Calculated properties

tetragonal FeCoNi (I4mm, tetragonal), (100) plane strained biaxially by -2% by r2SCAN -> magnetic moment 1.77 μB/atom [measured: unstrained Fe0.333Co0.333Ni0.333 (alloy, Fm-3m): saturation moment per atom 1.702 μB (5 K, SQUID magnetometry)]
monoclinic CoNiCuSn (P2_1/m, monoclinic), -1.5% uniaxial strain parallel to [001] by PBE -> magnetic moment 0.32 μB/atom
LaFe4Sb12 (Im-3), +2.25% biaxial strain in the (111) plane by TPSS -> magnetic moment 0.06 μB/atom
ErZnPb (F-43m), +3% biaxial strain in the (001) plane, other dimensions held by PBEsol (remark: not the ground state) -> magnetic moment 0.78 μB/atom
tetragonal MnFePtNi5 (P4/mmm, tetragonal) by r2SCAN -> magnetic moment 1.32 μB/atom
L12 Fe3Pt (Pm-3m, cubic), (001) plane strained biaxially by -1.2% by r2SCAN -> magnetic moment 2.28 μB/atom [measured: unstrained Fe0.75Pt0.25 (Pm-3m): saturation moment per atom 2.15 μB]
Cs3Mn2NiF9 (R-3m) by PBE+U -> magnetic moment 0.13 μB/atom
IrCo2 (P3m1), -3% biaxial strain in the (0001) plane, other dimensions held by PBE -> magnetic moment 0.00 μB/atom
hexagonal Ba2Mn2Sb2O (P6_3/mmc, hexagonal), -0.5% uniaxial strain parallel to [0001] by PBE -> magnetic moment 1.39 μB/atom
PtNi2TeO6 (R3), -2.4% uniaxial strain along [11-20] by PBE -> magnetic moment 0.40 μB/atom
Co (Fm-3m) by r2SCAN -> magnetic moment 1.84 μB/atom [measured: saturation moment per atom 1.7 μB (fcc, approximate value)]
tetragonal FeCrVO6 (P4_2nm, tetragonal) by r2SCAN -> magnetic moment 0.33 μB/atom